Computed values

With r2SCAN, we obtain for SnAlNi₂Cu₃Ag [Pmm2] ((1+1) SL) a cell volume per atom of 13 Å³/atom.
Calculations on ZrHfSO [P3m1] ((1+1) SL) with MACE-MPA-0+D3(BJ) (machine-learned potential) yield a cell volume per atom of 15 Å³/atom.
Calculations on ZrCl₄ (zirconium chloride) [P2/c] with MACE-MPA-0+D3(BJ) (machine-learned potential) yield a cell volume per atom of 28 Å³/atom. When it is measured, the volume is 27.82 Å³/atom (diffraction).
Calculations on the Ag-Au compound AgAu [P4/mmm] ((1+1) SL) with PW91 yield a cell volume per atom of 18 Å³/atom.
With PBEsol, we obtain for ScLiSeS [P3m1] ((2+2) SL) a cell volume per atom of 22 Å³/atom.
Calculations on Mg₂CdAs₂ (magnesium cadmium arsenide) [P4̄m2] with PBE yield a cell volume per atom of 22 Å³/atom.
Calculations on Pt₃Sb (platinum antimonide) [I4/mmm] with PET-OMat-S (machine-learned potential) yield a cell volume per atom of 17 Å³/atom.
Calculations on AlGaScBP₄ [P1] ((2+2) SL) with PET-OMAD-S (machine-learned potential) yield a cell volume per atom of 19 Å³/atom.
With PBE, we obtain for hcp Pd [P63/mmc] a cell volume per atom of 15 Å³/atom. In experiments on Pd (Fm-3m), the volume is 14.75 Å³/atom (diffraction).
With PET-OMAD-S (machine-learned potential), we obtain for the Nb-Mo compound NbMo₃ [P4/mmm] a cell volume per atom of 16 Å³/atom.
Calculations on zinc-blende AlP [F-43m] with r2SCAN yield a cell volume per atom of 20 Å³/atom.
Calculations on ZrTiSiGe [P21] (2 + 2 superlattice) with PW91 yield a cell volume per atom of 17 Å³/atom.
Calculations on Cd4BiAsCl2 [P3m1] (1 + 1 superlattice) with PBE yield a cell volume per atom of 33 Å³/atom.
Calculations on WSSe [P6̄m2] with GFN1-xTB (tight binding) yield a cell volume per atom of 18 Å³/atom.
With optB88-vdW, we obtain for PdPtGe2 [P21/c] (2 + 2 superlattice) a cell volume per atom of 17 Å³/atom.
Calculations on AlBNAs [P3m1] with MACE-MPA-0 (machine-learned potential) yield a cell volume per atom of 13 Å³/atom.